When Sc3Ni2Hg (P4/mmm) is calculated with SevenNet-l3i5 (machine-learned potential), the volume is 18 Å³/atom.
We ran PBEsol on Y2ScInN4 (Cmmm) (at 5 GPa) and found that its volume is 13 Å³/atom.
When B2AsSb (P-4m2) (-0.75% uniaxial strain along [001]) is calculated with PET-OMat-S (machine-learned potential), the volume is 16 Å³/atom.
We ran PET-OMat-S (machine-learned potential) on CoPdNi4 (Cmmm, #65) (biaxial ε∥ = +1.5%, (001) plane) and found that its volume is 12 Å³/atom.
When ordered Cd0.75Zn0.25Se0.5Te0.5 (Amm2, #38) is calculated with PET-OMAD-S (machine-learned potential), the volume is 30 Å³/atom.
We ran HISS+SOC on ScNi5Al4 (P4/mmm) and found that its volume is 12 Å³/atom.
We ran rev-vdW-DF2 on SiP (R3m, #160) (+3% uniaxial deformation along [1-100]) and found that its volume is 21 Å³/atom. Experimentally, unstrained SiP (Cmc21) has a volume of 20.64 Å³/atom (293 K, diffraction).
We ran LDA on ZnSnP2 (P-4m2, #115) (at a pressure of 2 GPa) and found that its volume is 21 Å³/atom.